DFT results

[PET-OMAD-S (machine-learned potential)] rhombohedral NbSrSb2 (R-3m): minimum optical phonon frequency ω_min at the Γ point (imaginary modes negative) = 91.77 1/cm
[r2SCAN meta-GGA] monoclinic HFeOSe (Pm): average volume per atom = 13.9 Å³ per atom
[r2SCAN meta-GGA] orthorhombic GeSc2S4 (Cmme): formation energy = -1.53 eV per atom
[PET-OMat-S (machine-learned potential)] cubic CaGeSe2 (Fd-3m): formation energy = -1.06 eV per atom
[DFT (PBEsol)] hexagonal Bi2NiV6 (P-62m): elastic stiffness coefficient c33 = 177.4 GPa, elastic stiffness coefficient c44 = 46.16 GPa, ν_H = 0.363, polycrystalline P-wave velocity = 4.590 km/s, v_t (polycrystal) = 2.130 km/s, θ_D from elastic constants = 285.0 K
[r2SCAN meta-GGA] tetragonal CuMn4Hf5 (P4/mmm), -2.4% uniaxial strain along [110]: density of states within about 0.2 eV of the Fermi energy = 0.855 states/eV per atom, spin polarisation of the electronic states near the Fermi level = -48.00 %, largest atomic spin magnetic moment = 1.394 μ_B
[vdW-DF-cx] rhombohedral TiCoY2O6 (R-3): density of states within about 0.2 eV of the Fermi energy = 0.312 states/eV per atom, spin polarisation of the electronic states near the Fermi level = 99.59 %, largest atomic spin magnetic moment = 0.860 μ_B
[r2SCAN meta-GGA] monoclinic BiLaCa2O6 (C2/m): electron effective mass m* = 0.58 m_0
[r2SCAN meta-GGA] chalcopyrite cadmium tin diarsenide, +2% uniaxial strain along [100], other dimensions held: calculated bandgap energy = 0.00 eV [lab value: unstrained CdSnAs2 (chalcopyrite, I-42d): band gap 0.26 eV (0 K)]
[HSE06+D3(BJ)] hexagonal lithium iodide (P63/mmc): calculated min. direct gap = 5.523 eV, Voigt–Reuss–Hill shear modulus = 17.20 GPa, E_Hill = 42.47 GPa, ν_H = 0.235, polycrystalline P-wave velocity = 3.287 km/s, v_t (polycrystal) = 1.935 km/s [lab value: LiI (Fm-3m): Poisson's ratio 0.264 (single crystal, 300 K), transverse speed of sound 1.608 km/s (isotropic speed); LiI (NaCl structure, Fm-3m): band gap 6.1 eV, shear modulus 10.89 GPa (polycrystal, 298 K, Voigt-Reuss-Hill average of single-crystal constants, from single-crystal elastic constants), Young's modulus 27.45 GPa (polycrystal, 298 K, Voigt-Reuss-Hill average of single-crystal constants, from single-crystal elastic constants), longitudinal speed of sound 2.844 km/s (polycrystal, derived from elastic constants and density, VRH average)]
[vdW-DF3-opt2] orthorhombic MoBiN3 (Ama2), +2% uniaxial strain along [100]: electron effective mass m* = 0.37 m_0
[mBEEF] C6H5NO2 (P-1), at 0.5 GPa: calculated bandgap energy = 3.59 eV
[MACE-MPA-0 (machine-learned potential)] tetragonal GaAg8 (I4/mmm): average volume per atom = 17.8 Å³ per atom
[r2SCAN meta-GGA] L12 TiPd3 (Pm-3m): average volume per atom = 14.7 Å³ per atom [lab value: volume 13.94 Å³/atom (diffraction)]
[r2SCAN+D3(BJ)] trigonal Sn2S3Se (P3m1), +3% biaxial strain in the (0001) plane: reciprocal of the direction-averaged inverse hole effective mass = 0.481 m_0, total energy per atom referenced to zero strain = 18.67 meV/atom, mean in-plane stress σ_∥ (positive = tensile) = 4.063 GPa
[GW (G0W0 from r2SCAN)] tetragonal magnesium dicarbide (P42/mnm), -0.75% biaxial strain in the (110) plane: calculated min. direct gap = 4.960 eV
[HSE06+D3(BJ)] monoclinic C18H14N2S4 (P21/c), +1% biaxial strain in the (100) plane: calculated bandgap energy = 3.02 eV
[SG4] orthorhombic Zn2Cd2MgO5 (F222): median of the optical transition energies = 3.826 eV
[DFT (PBEsol)] tetragonal Zn2HgMgO4 (I-42m): calculated bandgap energy = 0.24 eV
[N12] orthorhombic CuSrTe2 (Cmcm) (remark: doubtful: it includes the strain energy of another functional's geometry): formation energy = -0.66 eV per atom
[HSE06 hybrid DFT] rhombohedral Pt4GeSe5 (R-3m): average volume per atom = 18.4 Å³ per atom
[SCAN+rVV10] cubic InPd (Pm-3m): average volume per atom = 17.1 Å³ per atom
[DFT-LDA] tetragonal Fe2UP2 (P4/nmm): average volume per atom = 12.9 Å³ per atom
[r2SCAN+D3(BJ)] monoclinic Ga4Se3S (Pm): E_rel (reference: Cm ordering, 39% unlike pairs) = 0.226 meV/atom
[DFT (PBEsol)] Ba3PbS4 (P4/mmm): formation energy = -1.73 eV per atom
[r2SCAN meta-GGA] orthorhombic Tl6Co5Mn (Cmmm), +2% biaxial strain in the (001) plane, other dimensions held: calculated bandgap energy = 0.00 eV
[r2SCAN meta-GGA] trigonal Mn2ScCaGe2 (P-3m1), spins parallel: net magnetic moment μ = 1.24 Bohr magnetons per atom
[DFT (PBEsol)] hexagonal SrKSb (P63/mmc): average volume per atom = 34.1 Å³ per atom
[rVV10] orthorhombic C2Cl4N3As (Cmcm), on the lattice of C2Cl4N3P: electron effective mass m* = 1.26 m_0
[SevenNet-l3i5+D3(BJ) (machine-learned potential)] trigonal dimagnesium titanate (P-3m1): formation energy = -2.86 eV per atom [lab value: Mg2TiO4 (Fd-3m): formation enthalpy -2163.3 kJ/mol (298 K)]
[MGGAC] tetragonal CrCs2ClBr5 (I4mm), spins alternating (101) planes: net magnetic moment μ = 0.00 Bohr magnetons per atom
[DFT (PBEsol)] orthorhombic NiPd3Fe3Mn (Pmm2), +0.8% biaxial strain in the (001) plane: net magnetic moment μ = 1.72 Bohr magnetons per atom